Crystal & Space group & System & Theory & Remark & Result & observed \\
\hline
Al$_{4}$CO$_{4}$ & #36 & gap: HSE06 & the Bethe-Salpeter equation (on r2SCAN's bands, from HSE06's gap) & - & optical gap (first bright exciton, based on the HSE06 fundamental gap) 4.71 eV & - \\
Ba$_{3}$Hf$_{2}$O$_{7}$(001) surface & #139 & - & the study of adsorption in HSE06 (starting from r2SCAN's structures) & - & fluorine adsorption energy calculated with the HSE06 hybrid functional 0.93 eV & - \\
Ba6Pd2O & C2/c & - & r2SCAN meta-GGA & the magnetic order is undecided & maximum atomic magnetic moment μ$_{max}$ 0.03 μB; net magnetization 0.03 T; absolute spin polarisation at the Fermi level 13 % & - \\
Hf6Co16Si7 & Fm-3m & - & r2SCAN meta-GGA & - & G 128 GPa; elastic modulus (E) 319 GPa & - \\
Hf$_{7}$N$_{8}$ & #2 & - & r2SCAN meta-GGA & - & G 170 GPa; elastic modulus (E) 415 GPa & - \\
Hf$_{3}$AlC & #63 & neutral Al vacancy & r2SCAN meta-GGA & - & change in total supercell magnetisation on introducing a vacancy 0.00 μB & - \\
Cd7In5 & C2/m & (010) surface & r2SCAN meta-GGA & - & DFT-r2SCAN adsorption energy of atomic hydrogen 0.47 eV; DFT-r2SCAN adsorption energy of atomic oxygen 0.37 eV; hydrogen adsorption energy minus oxygen adsorption energy with the r2SCAN meta-GGA functional 0.10 eV & - \\
VNiAl & Cmcm & - & r2SCAN meta-GGA & - & mean atomic volume 12.5 Å³/atom & - \\
WIr2 & Immm & (110) surface & r2SCAN meta-GGA & - & work function 5.20 eV & - \\
Zr$_{3}$Ge$_{2}$ & #127 & - & DFT (PBEsol) & - & computed band-gap energy 0.00 eV & - \\
beta-TaON & P21/c & - & HSE06 hybrid DFT & - & formation enthalpy -2.03 eV/atom & - \\
BeCdSn$_{2}$As$_{4}$ & #121 & - & r2SCAN meta-GGA & - & computed direct band gap 0.30 eV; computed band-gap energy (incl. SOC) 0.20 eV & - \\
Mn$_{2}$TiTe$_{4}$ & #12 & - & r2SCAN+rVV10 & - & bulk elastic modulus 52 GPa & - \\
ZrCo$_{2}$Si$_{2}$ & #139 & - & DFT (PBEsol) & - & formation enthalpy -0.89 eV/atom & - \\
cubic BaZrO$_{3}$ & - & - & HSE06 hybrid DFT & - & computed direct band gap 4.98 eV; computed band-gap energy (incl. SOC) 4.68 eV & smallest direct gap = 5.3 eV (cubic perovskite, Γ-Γ), band gap = 4.76 eV (cubic perovskite, UV-visible transmittance) \\
VSi$_{15}$N$_{32}$ & #148 & - & r2SCAN meta-GGA & - & bulk elastic modulus 344 GPa & - \\
Ba$_{7}$MgAs$_{16}$S$_{32}$ & #1 & - & HSEsol & - & ρ 3.64 g/cc; formation energy with respect to competing phases 68 meV/atom & - \\
Ba$_{2}$Ni$_{5}$Ge$_{4}$ & #12 & - & r2SCAN+rVV10 & - & ρ 6.88 g/cc; formation energy with respect to competing phases 1 meV/atom; cohesion energy 4.60 eV/atom; total DOS at the Fermi energy 0.61 per eV per atom & - \\
BaZrTe$_{3}$(101) surface & #62 & - & r2SCAN+rVV10 & - & E$_{surf}$ 0.45 J/m2 & - \\
monoclinic Ga$_{2}$Se$_{3}$ & - & - & r2SCAN meta-GGA & - & bulk elastic modulus 35 GPa & bulk modulus = 51 GPa (powder, high-pressure X-ray diffraction) \\
cubic CdO$_{2}$ & #205 & - & HSE06 hybrid DFT & - & computed direct band gap 3.19 eV; computed band-gap energy (incl. SOC) 3.15 eV & - \\
Bi$_{2}$ZrO$_{5}$ & #62 & - & r2SCAN meta-GGA & without LO-TO splitting & highest Γ-point phonon frequency 611 cm^-1 & - \\
RhSe$_{2}$Cl$_{7}$(011) surface & #14 & - & r2SCAN+rVV10 & - & IP 6.82 eV & - \\
InAsTe3 & P21/c & (201) surface & r2SCAN meta-GGA & - & E$_{surf}$ 0.01 J/m2 & - \\
spinel CdGa2O4 & Fd-3m & - & HSE06 hybrid DFT & - & computed direct band gap 3.50 eV & band gap = 3.5 eV (powder, diffuse reflectance) \\
Sc$_{3}$MgAl & #63 & - & r2SCAN+rVV10 & - & mean atomic volume 21.7 Å³/atom & - \\
Ca$_{2}$TiIrO$_{6}$ & #14 & - & r2SCAN meta-GGA & - & maximum atomic magnetic moment μ$_{max}$ 0.44 μB; net magnetization 0.10 T; absolute spin polarisation at the Fermi level 100 %; energy change from FM to the most stable non-FM ordering 11 meV per magnetic atom & - \\
KSr$_{2}$BiF$_{8}$ & #139 & - & r2SCAN, at 300 K with vibrations & - & r2SCAN volume at 300 K including vibrational effects 16.59 Å³/atom & - \\
TiCu$_{3}$Zn & #63 & - & r2SCAN meta-GGA & - & mean atomic volume 12.8 Å³/atom & - \\
SrLaMnTaO$_{6}$ & #4 & - & r2SCAN meta-GGA & - & percentage area of the main crystallographic form in the equilibrium habit 16 % & - \\
Mn3Al2Si3O12 & Ia-3d & - & r2SCAN+U & - & G 95 GPa; elastic modulus (E) 242 GPa & shear modulus = 93.35 GPa (garnet, 298 K, Hill average from single-crystal constants, resonance) \\
cation-ordered orthorhombic ZnTiN$_{2}$ & - & - & r2SCAN meta-GGA & - & computed band-gap energy 2.70 eV & - \\